Simulation summary

We ran DFT (PBE) on LiScSTe (Pmm2, #25) (under biaxial strain of -1% in the (001) plane) and found that its V/N is 22 Å³/atom. We ran PET-OMat-S (machine-learned potential) on Ti$_2$ZrCN$_2$ (P3m1, #156) and found that its V/N is 11 Å³/atom. When MoB (I41/amd) (+1% biaxial strain in the (100) plane) is calculated with PET-OMAD-S (machine-learned potential), the V/N is 10 Å³/atom. When unstrained MoB (I41/amd) is measured, the volume is 10.23 Å³/atom (diffraction). When zinc-blende AlP (F-43m) (+2.4% biaxial strain in the (110) plane) is calculated with rSCAN, the V/N is 21 Å³/atom. We ran Stillinger-Weber (force field) on ordered ZnSe$_{0.5}$Te$_{0.5}$ (R3m, #160) ([0001] axis strained uniaxially by +3%) and found that its V/N is 26 Å³/atom. When ordered Ge$_{0.625}$Si$_{0.375}$ (Cm, #8) (under biaxial strain of +1% in the (001) plane) is calculated with r2SCAN meta-GGA, the V/N is 22 Å³/atom. We ran DFT (PBE) on ordered Hf$_{0.25}$Ti$_{0.75}$Si$_2$ (Amm2, #38) and found that its V/N is 15 Å³/atom. We ran DFT (PBE) on the aluminum zirconium carbide Al$_4$ZrC$_4$ (P$\bar{3}$m1, #164) ([1$\bar{1}$00] axis strained uniaxially by -1%) and found that its V/N is 12 Å³/atom. We ran DFT (PBEsol) on the tungsten molybdenum oxide W$_2$MoO$_9$ (Cmmm, #65) ([010] axis strained uniaxially by +2.4%) and found that its V/N is 15 Å³/atom. We ran DFT (PBE) on CaBi2SnO6 (R-3) and found that its V/N is 16 Å³/atom. We ran PBE+D3(BJ) on 1T-TaS$_2$ and found that its V/N is 19 Å³/atom. In experiments on TaS2 (Fmm2), the volume is 35.06 Å³/atom (diffraction). We ran non-SCC DFTB (tight binding) on SiO$_2$ (Cmce, #64) ([010] axis strained uniaxially by +1.5%) and found that its V/N is 17 Å³/atom. In experiments on unstrained SiO2 (P3121), the volume is 12.58 Å³/atom (diffraction). We ran DFT (PBEsol) on beta-MgPd$_3$ and found that its V/N is 15 Å³/atom. We ran LAK on Ag2AuSn (F-43m) and found that its V/N is 21 Å³/atom. We ran MACE-MPA-0 (machine-learned potential) on the barium titanium oxide BaTi$_3$O$_6$ (P4/mmm, #123) and found that its V/N is 12 Å³/atom. When ordered Pd$_2$Ge$_{0.5}$Si$_{0.5}$ (P$\bar{6}$, #174) (under biaxial strain of -1.5% in the (0001) plane) is calculated with MACE-MPA-0 (machine-learned potential), the V/N is 15 Å³/atom. We ran DFT (PBE) on NbN (Fm-3m) and found that its V/N is 11 Å³/atom. Measurements on NbN (Fm-3m) find a volume of 10.47 Å³/atom (diffraction). We ran DFT (PBE) on the sodium gold oxide NaAu$_3$O$_2$ (P$\bar{3}$m1, #164) and found that its V/N is 22 Å³/atom. We ran DFT (PBEsol) on the tantalum vanadium nitride TaVN$_2$ (Cm, #8) and found that its V/N is 12 Å³/atom. We ran DFT (PBE) on the barium manganese antimonide BaMnSb$_2$ (I4/mmm, #139) and found that its V/N is 31 Å³/atom. Measurements on BaMnSb2 (I4/mmm) find a volume of 31.22 Å³/atom (diffraction). We ran DFT (PBEsol) on LaHfNO$_2$ (Pmma, #51) and found that its V/N is 14 Å³/atom. We ran MACE-MPA-0 (machine-learned potential) on Hg$_2$AsCl (R3m, #160) and found that its V/N is 32 Å³/atom. When ordered Ta$_{0.5}$Nb$_{0.5}$C (R$\bar{3}$m, #166) is calculated with DFT (PBE), the V/N is 11 Å³/atom. When TaHfCN (R3m, #160) is calculated with CHGNet 0.3.0 (machine-learned potential), the V/N is 12 Å³/atom. We ran r2SCAN meta-GGA on ZnPbZr2S6 (Pmm2) and found that its V/N is 27 Å³/atom. When Rb4ZrSe4 (P-43m) (+1% biaxial strain in the (110) plane) is calculated with PET-OMat-S (machine-learned potential), the V/N is 40 Å³/atom. When RuCo$_3$Ge$_2$Si$_2$ (Cm, #8) (under biaxial strain of -3% in the (001) plane) is calculated with DFT (PBE), the V/N is 13 Å³/atom. We ran r2SCAN meta-GGA on V5B2Si (I4/mcm) (-2% uniaxial strain along [110]) and found that its V/N is 11 Å³/atom. In experiments on unstrained V5B2Si (I4/mcm), the volume is 11.38 Å³/atom (diffraction). When K$_2$Na$_2$OI$_2$ (I4/mmm, #139) is calculated with DFT (PBEsol), the V/N is 30 Å³/atom. When the magnesium mercury zinc sulfide Mg$_2$HgZn$_3$S$_6$ (P3m1, #156) is calculated with MACE-MPA-0+D3(BJ) (machine-learned potential), the V/N is 21 Å³/atom. We ran r2SCAN+rVV10 on CaB6 (Pm-3m) (+1.6% biaxial strain in the (110) plane) and found that its V/N is 10 Å³/atom. As measured, unstrained CaB6 (Pm-3m) has a volume of 10.17 Å³/atom (diffraction). When hexagonal La$_2$O$_3$ (under biaxial strain of +0.5% in the (0001) plane) is calculated with DFT (PBE), the V/N is 17 Å³/atom. Experiment gives unstrained La2O3 (Ia-3) a volume of 18.62 Å³/atom (diffraction).